Calculated properties

Q: What does r²SCAN+D4 give for C6H10N2O4 (Ibam) (at 1.5 GPa)?
A: The atomic volume is 7.4 Å^3/atom.
In experiments on C6H10N2O4 (Ibam) at ambient pressure, the volume is 8.17 Å³/atom (293 K, diffraction).

Task: estimate the r²SCAN+D3(BJ) result for sulphur dioxide (Aea2) (at 0.5 GPa).
Answer: atomic volume 16.3 Å^3/atom
In experiments on SO2 (Aea2) at ambient pressure, the volume is 18.45 Å³/atom (143 K, diffraction).

Q: What does GGA-PBEsol give for Ag3Ba2LiSn4 (P-4m2)?
A: The atomic volume is 25.8 Å^3/atom.

Task: estimate the GGA-PBEsol result for RhC6N6H3 (P-31m) (+2.4% biaxial strain in the (0001) plane).
Answer: atomic volume 14.0 Å^3/atom

Q: What does MACE-MPA-0 (machine-learned potential) give for Cr6GaGe (Pm-3) (-1.2% biaxial strain in the (001) plane)?
A: The atomic volume is 11.9 Å^3/atom.

Q: What does r²SCAN give for AuBa2Ca (Pmmn) (-2.4% biaxial strain in the (100) plane)?
A: The atomic volume is 43.6 Å^3/atom.

Q: What does PET-OMat-S (machine-learned potential) give for SrMg2Cu2 (I4/mmm)?
A: The atomic volume is 22.3 Å^3/atom.

Task: estimate the r²SCAN+D3(BJ) result for BrI (F-43m).
Answer: atomic volume 49.6 Å^3/atom